DFT results

Calculations on AgCuZnSnTe$_4$ (I-4) (temperature: 300) with Boltzmann equation in r²SCAN yield a κ$_l$,avg (300 K, phonon BTE, r2SCAN) of 3.45 W m-1 K-1, a lattice thermal conductivity along the least conductive direction at room temperature (BTE, r2SCAN) of 3.20 W m-1 K-1, a lattice thermal conductivity anisotropy ratio κ$_{max}$/κ$_{min}$ at room temperature (BTE, r2SCAN) of 1.12, a r2SCAN average phonon linewidth-to-frequency ratio at room temperature of 2.1 % and a proportion of κ$_L$ due to wave-like phonon tunnelling at room temperature (Boltzmann equation, r2SCAN) of 2.33 %.
With r²SCAN+U, we obtain for SrCaMnO$_4$ (I4mm) a shear modulus of 90 GPa and an elastic modulus (E) of 224 GPa.
With r²SCAN+U, we obtain for BaMnGaF$_7$ (C2/c) a net spin moment of 0.00 μ_B/atom.
Calculations on MgFeCrO$_4$ (Imma) with Boltzmann equation in r²SCAN+U yield a coherence fraction κ$_C$/κ$_L$ at room temperature (r2SCAN+U, BTE) of 1.33 % and an average phonon linewidth-to-frequency ratio at room temperature from the Boltzmann transport equation with r2SCAN+U of 0.90 %.
With r²SCAN+rVV10, we obtain for NdRh6Sb4 (P-6m2, hexagonal) (remark: 4f moments left out) a net spin moment of 0.00 μ_B/atom.
Calculations on MgCdSe$_2$ (Pna2$_1$) (temperature: 600, bands: hse06, carriers: electrons, doping: 19) with strained cells' stresses (r²SCAN+rVV10) yield a longitudinal modulus C$_L$ as entered in AMSET of 72 GPa.
Calculations on EuCd2I6 (P-31m) with r²SCAN+rVV10 yield a volume of 38.9 A^3/atom.
Calculations on Ba$_2$Sr$_2$CaTi$_5$O$_{15}$ (Pm) with r²SCAN yield a density of 5.23 g/cm³, an energy above the convex hull of competing phases of 17 meV atom⁻¹ and an atomisation energy per atom of 6.45 eV per atom.
With r²SCAN, we obtain for the (010) facet of Rb$_3$NaTe$_2$ (Pmn2$_1$) (remark: may be polar) a surface energy γ of 0.31 J m⁻².
Calculations on the (11-20) surface of Rh7B3 (P63mc) with r²SCAN yield a surface energy γ of 2.27 J m⁻².
Calculations on CaBi2Se4 (R-3m) (temperature: 900, bands: hse06, carriers: electrons, doping: 19) with AMSET without the carriers' screening of phonons (r²SCAN's bands fitted to HSE06's, without spin-orbit coupling) yield a S (AMSET, n$_e$ = 10¹⁹ cm⁻³, T = 900 K) of -277 μV K⁻¹, a maximum n-type power factor at 900 K (AMSET) of 3.9 μW/(cm K²), a peak n-type thermoelectric power factor S²σ at 900 K along the most favorable axis, from AMSET of 5.7 μW/(cm K²), a thermoelectric power factor (PF) anisotropy ratio, best/worst axis, with electron doping optimised for the best axis (AMSET, T = 900 K) of 17.7 and a ZT at optimal n-type doping (T = 900 K, assumed κ$_L$) of 0.30.
With PBEsol, we obtain for Si2ON2 (Cmc21) (remark: without LO-TO splitting) a top zone-centre optical mode of 1051 cm-1.
Calculations on NaNbS2 (P63/mmc) with r²SCAN+rVV10 yield a net spin moment of 0.00 μ_B/atom.
With DD-RSH-CAM with spin-orbit coupling, we obtain for Ba$_2$InGaO$_5$ (Imma) a calculated energy band gap of 4.12 eV.
With optB86b-vdW, we obtain for Sr2Ga (C2/m) an E$_{form}$ of -0.29 eV per atom.
With r²SCAN+rVV10, we obtain for Sn(SO4)2 (C2/c) a density of 3.49 g/cm³, an energy above the convex hull of competing phases of 94 meV atom⁻¹ and an atomisation energy per atom of 4.36 eV per atom.
With r²SCAN, with independent particles, we obtain for RuRh$_2$ (I4/mmm) an extinction coefficient κ of the film at a wavelength of 193 nm of 2.21, an optical constant n of the film at a wavelength of 193 nm of 0.72 and a thickness needed to block 193 nm light to OD 3 of 52 nm.
With strained cells' levels (r²SCAN, without spin-orbit coupling), we obtain for Cd$_4$Te$_2$SeS (I-42m) a deformation potential E$_{def}$ of the valence band of 1.9 eV.
Calculations on UNi$_8$ (I4/mmm) with r²SCAN yield a bulk modulus B of 211 GPa.
With Boltzmann equation in r²SCAN+U, we obtain for NiAsO3 (P21/c) (temperature: 300) (remark: without scattering by spins) a Tr(κ$_{ph}$)/3 at room temperature from the phonon Boltzmann equation at the r2SCAN+U level of 1.11 W m-1 K-1, a κ$_{lat}$ along the lowest-conductivity axis (T = 300 K, BTE, r²SCAN+U) of 0.84 W m-1 K-1 and a lattice thermal conductivity anisotropy κ$_{max}$/κ$_{min}$ at room temperature (r2SCAN+U, BTE) of 1.61.
With an optimally tuned hybrid with spin-orbit coupling, we obtain for Ba$_2$ZnTeO$_6$ (Fm-3m) a calculated energy band gap of 3.22 eV. When Ba2ZnTeO6 (12-layer polytype, R-3m) is measured, the band gap is 3.52 eV (powder, UV-visible absorption).
Calculations on ErB2C2 (P4/mbm) with r²SCAN (remark: 4f moments left out) yield a net spin moment of 0.00 μ_B/atom.
With linear response in r²SCAN, we obtain for Nb4SnC2 (Cmcm) an electron-phonon coupling constant λ (r2SCAN) of 0.79.
Calculations on In5Se5Br (Pmn21) with HSE06 yield a calculated direct gap E$_g$^dir of 1.32 eV.
Calculations on the (001) surface of Zr2NiGa3 (Cm) (no spin) with r²SCAN yield a surface energy γ of 1.73 J m⁻².
With r²SCAN, we obtain for LaB2C2 (P4/mbm) a r2SCAN resistivity of a square wire of width 8 nm at room temperature, including any spin-orbit correction of 29.2 μΩ cm, a τ$_{Drude}$ (300 K, r2SCAN, SOC-corrected where applicable) of 15.4 fs, a ρ$_{ph}$(77 K) from Ziman's resistivity formula of 1.21 μΩ cm, a r2SCAN plasma energy including any spin-orbit correction of 4.70 eV, a relative increase in electron-phonon resistivity with temperature at room temperature in r²SCAN (spin-orbit correction included, if any) of 0.481 % per K and a ρ$_{max}$/ρ$_{min}$ over directions (r2SCAN, SOC-corrected where applicable) of 2.14.
Calculations on KAlTe$_2$ (I4/mcm) with derived from AMSET without the carriers' screening of phonons (r²SCAN's bands fitted to HSE06's, with spin-orbit coupling), and from the phonons' Boltzmann equation (r²SCAN+rVV10) yield a p-type zT_max at 600 K with κ$_{lat}$ extrapolated from 300 K of 0.44.
With r²SCAN, we obtain for CaTiGe$_2$O$_6$ (P-1) (no spin) a calculated energy band gap of 2.25 eV.
With HSE06, we obtain for α-AgGaO$_2$ a calculated energy band gap of 2.02 eV. In the lab, AgGaO2 (R-3m) shows a band gap of 2.5 eV (3-layer polytype, powder, diffuse reflectance).
With HSE06, we obtain for BaTiTeO6 (P312) a calculated energy band gap of 4.16 eV.
Calculations on PtTi$_3$N$_2$ (P6$_3$/mmc) with r²SCAN+DMFT at 600 K with no U on the anions, paramagnetic, from the conductivity under 0.5 eV yield a DMFT plasma energy from the partial conductivity sum rule with a cutoff of 0.5 eV of 4.56 eV.
With r²SCAN, we obtain for Mg$_2$ZrCu (I4/mmm) a phonon-limited resistivity at room temperature along the most conductive direction (r2SCAN, with any spin-orbit correction) of 34.32 μΩ cm.